Calculated properties

PBEsol run on Sr2OS(11-20) surface [R-3m], 5.9 Å film finished: theoretical minimum direct energy gap = 1.479 eV
HSE06@PBE run on 3R-MoSSe [R3m] finished: theoretical minimum direct energy gap = 2.171 eV
PBE run on ScCuTe2(11-20) surface [P3m1], 4.2 Å film finished: theoretical minimum direct energy gap = 1.091 eV
HSE06@PBE run on GaAl5P2As4(0 1 0) surface [Cm], 12.0 Å film finished: theoretical minimum direct energy gap = 2.224 eV
PBE0@PBE run on orthorhombic germanium(II) sulfide, sheet, 2 layers finished: theoretical minimum direct energy gap = 2.792 eV; vs experiment: bulk GeS (Pnma): smallest direct gap = 1.59 eV (single crystal, 295 K, photoreflectance)
LDA run on PbCdTe2(11-20) surface [R-3m], 8.8 Å film finished: theoretical minimum direct energy gap = 0.964 eV
PBEsol run on In2AlSb2As(11-20) surface [P3m1], 4.4 Å film finished: theoretical minimum direct energy gap = 1.483 eV
GLLB-SC run on wurtzite GaP [P63mc], (11-20) surface, 5.7 Å film finished: theoretical minimum direct energy gap = 2.586 eV; vs experiment: GaP (P63mc): band gap = 2.19 eV (nanostructure, film, 10 K, photoluminescence excitation)
PBEsol run on monoclinic magnesium tungsten oxide(0 0 1) surface, 9.9 Å film finished: theoretical minimum direct energy gap = 3.308 eV; vs experiment: bulk MgWO4 (wolframite, monoclinic, P2/c): band gap = 4.06 eV
LDA (VWN) run on 1T-tin(IV) selenide, sheet, 2 layers finished: theoretical minimum direct energy gap = 0.798 eV; vs experiment: bulk SnSe2 (CdI2 type, P-3m1): smallest direct gap = 1.62 eV (single crystal, 300 K, forbidden direct transitions, optical absorption edge)
HSE06@PBE run on wurtzite zinc(II) selenide finished: theoretical minimum direct energy gap = 2.450 eV; vs experiment: band gap = 2.8 eV (wurtzite)
r2SCAN run on Ga2AlSbAs2 [P3m1] (remark: doubtful: the gap is so narrow that the bands may be crossed or inverted) finished: theoretical minimum direct energy gap = 0.073 eV
HSE06@PBE run on LiPbOI [C2/m] finished: theoretical minimum direct energy gap = 3.332 eV
PBE0@PBE run on Mo2S3Se [C2/m], sheet, 1 layer finished: theoretical minimum direct energy gap = 2.908 eV
PBEsol run on HfS3 [P21/m], sheet, 3 layers finished: theoretical minimum direct energy gap = 1.004 eV; vs experiment: HfS3 (monoclinic ZrSe3-type, P21/m): smallest direct gap = 2.3 eV (nanostructure, UV-vis-NIR absorption)
r2SCAN run on Cs2Ga2Br3Cl3(1 1 0) surface [Fmm2], 11.3 Å film finished: theoretical minimum direct energy gap = 1.200 eV